DFT results

- TaWMo (space group Fmm2), (100) surface, 7.9 Å film: DFT (r2SCAN) density of states within about 0.2 eV of the Fermi energy 0.912 states/eV per atom
- CdCl2 (space group R-3m, #166), nanosheet, number of layers: 1: DFT-LDA cleavage energy Ecl 0.2 J/m2
- orthorhombic SrSnO3 (space group Pnma, #62): MACE-MPA-0+D3(BJ) (machine-learned potential) average volume per atom 13 A^3/atom; vs measured: volume 13.13 Å³/atom (diffraction)
- GaAs, Al substitutional on Ga (Al_Ga), on 1 of 16 sublattice sites: DFT-LDA (remark: doubtful: it includes the strain energy of another functional's geometry) substitution energy -0.3 eV
- ordered Sn0.5Ge0.5Te (space group P4/mmm, #123): PW91 (remark: doubtful: it includes the strain energy of another functional's geometry) E_mix (ref. SnTe and GeTe, both Fm-3m) 32.70 meV/atom
- ordered W0.5Mo0.5S2 (space group P-3m1, #164), Br substitutional on S (Br_S) (site 3 of 4), on 1 of 32 sublattice sites: DFT-LDA (remark: doubtful: it includes the strain energy of another functional's geometry) substitution energy 1.8 eV
- ordered Al0.25In0.75Se (space group P1, #1), nanosheet, 4 monolayers: DFT-LDA (remark: doubtful) CBM depth below vacuum 4.2 eV
- TiNiSi2 (space group Pmmn), (100) surface, 5.8 Å film: DFT (PBEsol) density of states within about 0.2 eV of the Fermi energy 0.546 states/eV per atom
- In (space group Cmce, #64), (001) surface, film thickness 12.6 Å: DFT (PBE) (remark: doubtful: it includes the strain energy of another functional's geometry) specific surface energy 0.3 J/m2; vs measured: In (I4/mmm): mean surface energy 0.6 J/m²
- Ga2AlP2Sb, (11-20) film, about 8 Å thick (on the ordered crystal's own axes), with As for the outermost Sb: RPBE ionization potential (IP) 5.1 eV
- Cs4AgAu3O4 (space group Fmm2, #42): HSE06@PBE calculated electronic band gap 2.6 eV
- příbramite (CuSbSe2), (010) surface, film thickness 6.1 Å: SevenNet-l3i5 (machine-learned potential) specific surface energy 0.2 J/m2
- Al13Os4 (space group P-1, #2), Sn substitutional on Al (Sn_Al) (site 7 of 7), on 1 of 26 sublattice sites: DFT (PBE) unit-cell parameter a 4.282 Å, b lattice parameter 7.901 Å, unit-cell parameter c 9.101 Å, average distance from the dopant site to its 12 nearest neighbors 2.846 Å, ΔV_atom/V_atom 1.588 %
- In2CTe (space group R3m, #160), (11-20) surface, film thickness 5.9 Å: DFT (PBE) calculated direct band gap 0.400 eV
- lonsdaleite (C), (10-11) surface, film thickness: 4.8 Å, termination: H: HSE06@PBE calculated direct band gap 3.897 eV; vs measured: bulk C (diamond): smallest direct gap 7.3 eV (E0' transition)
- Al2Cu (space group P-3m1, #164), (0001) surface, film thickness 6.2 Å: DFT-LDA electron work function 4.4 eV